formula; symmetry; theory; remark; result; measured
Li2Sn(OH)6; P-3; r2SCAN+rVV10; -; "crystal density 3.38 g/cm3; decomposition energy ΔEd (compound minus competing phases) 10 meV atom⁻¹; cohesive energy of the solid 4.03 eV per atom"; -
MnPS3 (manganese phosphorus trisulfide); C2/m, #12; r2SCAN+rVV10; -; "crystal density 2.96 g/cm3; decomposition energy ΔEd (compound minus competing phases) -89 meV atom⁻¹; cohesive energy of the solid 3.92 eV per atom"; -
NdH(BH4)2; Cm; DFT (r2SCAN); -; "crystal density 2.31 g/cm3; decomposition energy ΔEd (compound minus competing phases) 41 meV atom⁻¹"; -
LaMnRhGe2; I-4m2; DFT (r2SCAN); -; magnetization M 0.00 μ_B/atom; -
La7Se8; Fm-3m; DFT (r2SCAN); -; "G 32 GPa; E 82 GPa"; -
K2PdICl4; P21/c, #14; HSEsol; -; "computed direct gap Eg^dir 1.72 eV; crystal density 3.18 g/cm3; decomposition energy ΔEd (compound minus competing phases) 63 meV atom⁻¹"; -
YScGe; R3m, #160; DFT (r2SCAN); -; "maximum local magnetic moment 0.04 μB; volume magnetization μ0M 0.02 T; modulus of the electron spin polarization P(EF) 54 %; E(lowest non-FM order) − E(FM) 10 meV per magnetic atom"; -
Ag3Bi3Sn2Se8; C2/m, #12; r2SCAN+rVV10; -; magnetization M 0.00 μ_B/atom; -
LuCl3 (lutetium(III) chloride); Immm, #71; DFT (PBE); -; atomic volume 32.9 A^3/atom; -
VP2O7; P21/m, #11; DFT (PBE); -; "maximum local magnetic moment 0.75 μB; volume magnetization μ0M 0.00 T; E(lowest non-FM order) − E(FM) -17 meV per magnetic atom"; -
Cd2Mn3O8; C2/m, #12; a Pourbaix diagram (r2SCAN+U, with tabulated energies of ions and oxides); -; "peak proportion of atoms other than oxygen and hydrogen passing into solution or the gas phase in the 0.6 to 1.5 V window at pH 14 100 %; volume ratio of oxygen-containing solid products to the parent phase at its least stable potential between 0.6 and 1.5 V at pH 14 0.0; maximum aqueous decomposition free energy ΔG_pbx between 0.6 and 1.5 V at pH 14 0.08 eV per atom"; -
LaRh2B3; P6/mmm; DFT (r2SCAN); -; magnetization M 0.00 μ_B/atom; -
Cs2NaCeF6; P-3m1, #164; r2SCAN+U; -; "crystal density 4.46 g/cm3; decomposition energy ΔEd (compound minus competing phases) 23 meV atom⁻¹"; -
CeMgGa; P-62m, #189; DFT (PBEsol); -; energy to promote an f electron to empty band states (Hubbard-I limit) 1.7 eV; -
CmHfTa3C5; P21/m, #11; DFT (r2SCAN); the magnetic order is undecided; "maximum local magnetic moment 6.31 μB; volume magnetization μ0M 0.00 T; modulus of the electron spin polarization P(EF) 0.0 %; E(lowest non-FM order) − E(FM) -4 meV per magnetic atom"; -
MgSO3 (magnesium sulfite); P-43m, #215; DFT (PBE); -; formation energy from the elements -1.83 eV per atom; MgSO3 (phase not stated): formation enthalpy = -1013 kJ/mol, or -2.1 eV/atom (298 K)